## LiNbO3-type MgO3Si
rigid-ion Morse (force field) results
elastic stiffness constant C44: 77.36 GPa
Poisson's ratio (Hill): 0.305
longitudinal wave speed cL in a polycrystal: 9.423 km s⁻¹
vt (polycrystal): 4.990 km s⁻¹
θD from elastic constants: 801.4 K
lab value: MgO3Si (enstatite, Pbca): Poisson's ratio = 0.22, Debye temperature = 719 K; MgO3Si (perovskite, Pnma): longitudinal speed of sound = 10.88 km/s (298 K), transverse speed of sound = 6.58 km/s (298 K)

## C5Nb2Ta3 (space group R-3m, No. 166)
PET-MAD-S 1.6 (machine-learned potential) results
elastic stiffness constant C44: 192.1 GPa

## ferroelectric LiO3Ta (space group R3c, No. 161)
PET-OMat-S (machine-learned potential) results
elastic stiffness constant C44: 89.02 GPa
Poisson's ratio (Hill): 0.220
longitudinal wave speed cL in a polycrystal: 5.715 km s⁻¹
vt (polycrystal): 3.426 km s⁻¹
θD from elastic constants: 510.2 K
lab value: C44 = 96 GPa, Poisson's ratio = 0.207 (trigonal, 298 K, Hill average of measured adiabatic single-crystal elastic constants), longitudinal speed of sound = 6.19 km/s (acoustic velocity for backward Brillouin scattering), transverse speed of sound = 3.514 km/s (trigonal, 298 K, Hill average of single-crystal elastic constants), Debye temperature = 452 K (diffraction, tantalum-rich crystal, X-ray Debye-Waller factor)

## Mg4AsCl5 (space group P-62m)
PET-OMAD-S+D3(BJ) (machine-learned potential) results
elastic stiffness constant C44: 17.19 GPa
Poisson's ratio (Hill): 0.359

## O3SrTi (space group P4/mbm, No. 127)
DFT-PBEsol results
elastic stiffness constant C44: 114.0 GPa
Poisson's ratio (Hill): 0.238
longitudinal wave speed cL in a polycrystal: 8.142 km s⁻¹
vt (polycrystal): 4.771 km s⁻¹
θD from elastic constants: 691.2 K
lab value: O3SrTi (Pm-3m): Poisson's ratio = 0.232 (bulk); O3SrTi (perovskite, cubic, Pm-3m): longitudinal speed of sound = 8.029 km/s (298 K, Hill average of single-crystal constants, ultrasonic pulse), transverse speed of sound = 4.778 km/s (298 K, Hill average of single-crystal constants, ultrasonic pulse), Debye temperature = 689.6 K (298 K, from elastic constants, Hill average of single-crystal constants, ultrasonic pulse)

## WMoN2 (space group P63/mmc)
PET-MAD-S 1.6 (machine-learned potential) results
elastic stiffness constant C44: 163.3 GPa

## AgInTe2 (space group I-42d)
SevenNet-l3i5 (machine-learned potential) results
elastic stiffness constant C44: 16.61 GPa
Poisson's ratio (Hill): 0.348
longitudinal wave speed cL in a polycrystal: 3.003 km s⁻¹
vt (polycrystal): 1.451 km s⁻¹
θD from elastic constants: 148.3 K
lab value: longitudinal speed of sound = 3.159 km/s (diamond-like, ceramic, ultrasonic resonance interference), transverse speed of sound = 1.504 km/s (polycrystal, 295 K, ultrasonic pulse-echo), Debye temperature = 155.9 K (extrapolated to 0 K)

## Ta4NbC5 (space group R-3m)
PET-MAD-S 1.6 (machine-learned potential) results
elastic stiffness constant C44: 200.2 GPa
Poisson's ratio (Hill): 0.268

## Ga2In2SSe3 (space group P3m1, No. 156)
PET-OMat-S+D3(BJ) (machine-learned potential) results
elastic stiffness constant C44: 9.94 GPa

## Zn2SeTe (space group P3m1)
Stillinger-Weber (force field) results
elastic stiffness constant C44: 28.31 GPa
Poisson's ratio (Hill): 0.316
longitudinal wave speed cL in a polycrystal: 4.722 km s⁻¹
vt (polycrystal): 2.448 km s⁻¹
θD from elastic constants: 276.6 K

## Al2C2HfNb3 (space group P3m1, No. 156)
PET-OMAD-S (machine-learned potential) results
elastic stiffness constant C44: 118.7 GPa
Poisson's ratio (Hill): 0.224

## Ru2NiCu (space group R-3m)
PET-OMat-S (machine-learned potential) results
elastic stiffness constant C44: 91.06 GPa
Poisson's ratio (Hill): 0.295
longitudinal wave speed cL in a polycrystal: 5.813 km s⁻¹
vt (polycrystal): 3.133 km s⁻¹
θD from elastic constants: 445.6 K